First-principles data

Task: estimate the DFT-PBEsol result for the (010) face of M'-type YTaO4 (16.3 Å thin film).
Answer: computed smallest direct gap 4.176 eV
Experiment gives bulk YTaO4 (C2/c) a band gap of 5.0 eV (transmittance).